PBE run on Tl3TaSe4 (I-43m) finished: computed Eg = 2.3 eV
r²SCAN run on Ce2NAs (R-3m), (11-20) surface, 7.5 Å film finished: specific surface energy = 1.2 J m-2
PBE run on (1 0 0) Mo₂Nb₂W₃ surface (C2/m, #12), 14.8 Å film finished: N(E) within ~0.2 eV of EF = 0.700 states/eV per atom
HSE06@PBE run on GaSb, (110) film, about 13 Å thick, with As for the outermost Sb finished: computed direct band gap = 0.806 eV
r²SCAN run on PdIn2 (I4/mmm), (010) surface, 3.7 Å film finished: work function = 3.8 eV
AM05 run on (112̄0) delta1-MoN surface, 8.6 Å film (remark: doubtful) finished: total density of states (TDOS) at EF = 0.604 states/eV per atom
PBEsol run on cubic perovskite SrTaO3 (Pm-3m) finished: volume per atom = 13 Å^3/atom
LDA run on Co3S4 (Fd-3m) (remark: doubtful: it includes the strain energy of another functional's geometry) finished: E_form = -0.7 eV/atom; vs experiment: formation enthalpy = -359 kJ/mol, or -0.5315 eV/atom (cubic, 298 K)
LAK run on C (R3̄m, #166), isolated sheet, 1 layer (remark: doubtful) finished: work function = 4.2 eV; vs experiment: C (graphene monolayer, P63/mmc): work function = 4.65 eV (monolayer, ultraviolet photoemission spectroscopy)
SevenNet-0 (machine-learned potential) run on Fe2Co (Fmmm) finished: volume per atom = 11 Å^3/atom
GLLB-SC run on (1 0 0) β-Ga₂O₃ surface, 6.0 Å film finished: computed direct band gap = 4.728 eV; vs experiment: bulk Ga2O3 (β, C2/m): smallest direct gap = 4.9 eV (ARPES)
PBEsol run on (0 0 1) fcc Pd surface, 5.8 Å film finished: work function = 5.3 eV; vs experiment: Pd (fcc, Fm-3m): work function = 5.12 eV
PBE run on (1 0 0) MoTe₈Zr surface (P422, #89), 6.6 Å film finished: specific surface energy = 0.1 J m-2
LDA run on cotunnite (Cl₂Pb) (Pnma, #62), (0 1 0) slab, 6.7 Å film finished: computed direct band gap = 2.582 eV; vs experiment: Cl2Pb (Pnma): band gap = 4.86 eV (probably a direct gap, at an unstated temperature, from optical spectra, on microcrystals embedded in NaCl)
r²SCAN run on B₂BaO₇Sc₂ (R32, #155) finished: E_form = -3.2 eV/atom
HSE06 run on AgBiP₂S₆, Pb_P (site 1 of 2) in a sheet, 1 in 6 finished: valence band maximum below the vacuum level = 6.7 eV
WC run on CNZr₂ (P4/mmm, #123) finished: N(E) within ~0.4 eV of EF = 0.254 states/eV per atom
PBE+D3(BJ) run on Ga₁₂SSe₂Te₉ (P31m, #157) (remark: doubtful) finished: CBM effective mass = 0.12 m₀
PBE run on AgO₄Re scheelite finished: lattice constant a = 5.585 Å, lattice parameter c = 11.59 Å, calculated density = 6.580 g/cm^3, avg. NN distance rNN = 1.879 Å, shortest nearest-neighbor distance = 1.749 Å; vs experiment: a = 5.36 Å (tetragonal), density = 7.05 g/cm³ (298 K)
PBE run on Co₂Ni₈PdPt (Pm, #6) finished: magnetization M = 0.8 Bohr magnetons per atom
PBE+D3(BJ) run on InTe (R3m, #160) finished: lattice constant a = 4.326 Å, lattice parameter c = 26.05 Å, calculated density = 5.720 g/cm^3, avg. NN distance rNN = 2.826 Å, average interlayer spacing = 8.684 Å; vs experiment: InTe (I4/mcm): density = 6.29 g/cm³ (298 K)
HSE06@PBE run on AlB₂Ga₂P₅ (Cm, #8), As_P (next to 4 Ga), 1 in 15 finished: computed widest gap in the density of states around EF = 1.388 eV, computed E_gap (HOMO-LUMO) = 1.388 eV
LAK run on BaClP (Cc, #9) (remark: doubtful: it includes the strain energy of another functional's geometry) finished: E_form = -1.2 eV/atom
PET-OMat-S (machine-learned potential) run on AlN₄ScY₂ (Cm, #8) finished: Voigt–Reuss–Hill shear modulus = 44.21 GPa, Young's modulus (Voigt–Reuss–Hill average) = 117.0 GPa, largest normal-mode wavenumber at the simulation cell's Brillouin-zone center = 675.3 cm-1, VRH Poisson's ratio = 0.324, polycrystalline longitudinal sound velocity = 6.378 km s⁻¹, shear sound speed (polycrystalline) = 3.257 km s⁻¹
r2SCAN+rVV10 run on Sn3S5Se (P3m1) finished: computed widest gap in the density of states around EF = 1.130 eV, computed E_gap (HOMO-LUMO) = 1.130 eV
PBEsol run on strontianite (CO₃Sr), (0 0 1) slab, 12.6 Å film finished: specific surface energy = 0.6 J m-2
PET-OMat-S (machine-learned potential) run on rock-salt CTa finished: volume per atom = 11 Å^3/atom; vs experiment: volume = 11.04 Å³/atom (diffraction)
PET-OMat-S (machine-learned potential) run on CoPW (Pnma, #62) finished: volume per atom = 12 Å^3/atom
PBEsol run on Mo₂N₄TaW (P3m1, #156) finished: N(E) within ~0.4 eV of EF = 0.348 states/eV per atom
r²SCAN run on (1 1 0) Al₂InN₃ surface (Cmc2₁, #36), 4.9 Å film finished: CBM depth below vacuum = 3.8 eV
PET-OMat-S (machine-learned potential) run on EuLaO₈PV (I4̄m2, #119) finished: ΘD (elastic) = 367.9 K
PBEsol+D3 run on CaCdF₄ (Pmmn, #59) finished: CBM effective mass = 0.54 m₀